formula	symmetry	system	method	remark	result	expt.
cubic calcium metaplumbate	No. 221	-	DFT (PBE)	-	density 6.394 g/cm³; mean distance to the nearest neighbour 2.300 Å; lattice constant a 4.249 Å; mean distance from the Pb site to its 6 nearest neighbours 2.124 Å	-
orthorhombic ErFe₂Co₂B	No. 35	-	DFT (PBE)	4f levels left out	calculated gap between filled and empty bands at the mesh's k-points, which can be wider than the band gap (0 if under 0.1 eV) 0.00 eV	-
monoclinic HgZn₄S₃Se₂	No. 8	-2% biaxial strain parallel to (0001)	WC	-	energy relative to the unstrained cell 6.325 meV/atom; mean in-plane stress, positive in tension -2.311 GPa	-
InAlO3	P63/mmc	+2% biaxial strain in the (10-10) plane	DFT (r2SCAN)	doubtful	hole mass (harmonic mean over directions) 1.505 m_e	-
ZrO2	P42/nmc	-	rigid-ion Morse (force field)	doubtful	bulk modulus 303 GPa	ZrO2 (P21/c): bulk modulus 187 GPa (single crystal, average of single-crystal elastic constants from Brillouin scattering)
rhombohedral BaCdF₄	No. 166	-	DFT (PBEsol)	doubtful	hole mass (harmonic mean over directions) 4.953 m_e	-
cubic cupric chromite	-	-	HSEsol	-	largest spin moment on one atom 2.371 μB	CuCr2O4 (Fddd): ordered moment 2.61 μB (for Cr, 2 K, neutron powder diffraction)
GeSi3O8	P3	-	DFT (PBE)	-	calculated band gap 4.70 eV	-
NaMnBi	P4/nmm	+1.5% biaxial strain in the (110) plane, other dimensions held	TASK	-	mean electron effective mass 1.30 electron masses	-
Sb2SSeI2	-	sheet, +3% biaxial strain in its plane	r²SCAN+D3(BJ)	doubtful	hole mass (harmonic mean over directions) 3.364 m_e	-
Ga2PAs	R3m	on the lattice of In2PAs	GFN1-xTB (tight binding)	without LO-TO splitting	highest zone-center phonon frequency 235 cm⁻¹	-
Sr2HfZrO6	Fm-3m	at 5 GPa	DFT (PBEsol)	-	shear modulus (Hill average) 105.7 GPa; Young's modulus (Hill average) 267.6 GPa; elastic constant C11 403.1 GPa; elastic constant C12 84.64 GPa; elastic constant C44 79.83 GPa	-
orthorhombic InCu₃O₂	No. 67	-	MACE-MPA-0 (machine-learned potential)	-	bulk modulus 68 GPa	-
A-type Y2O3	P-3m1	-	HSE03	-	calculated smallest direct gap 5.647 eV	Y2O3 (bixbyite, Ia-3): band gap 5.5 eV
thortveitite-type cadmium diarsenate	-	-	DFT (PBEsol)	-	lattice constant a 6.983 Å; lattice constant b 9.098 Å; lattice constant c 4.906 Å; density 5.293 g/cm³; mean distance to the nearest neighbour 1.800 Å; β of the conventional cell 101.6 °	a = 6.945, b = 9.037, c = 4.853 Å (X-ray diffraction, on the paper's own axes)
Nb2S3Se	P-3m1	-	DFT (PBE)	doubtful: it includes the strain energy of another functional's geometry	formation energy -0.99 eV per atom	-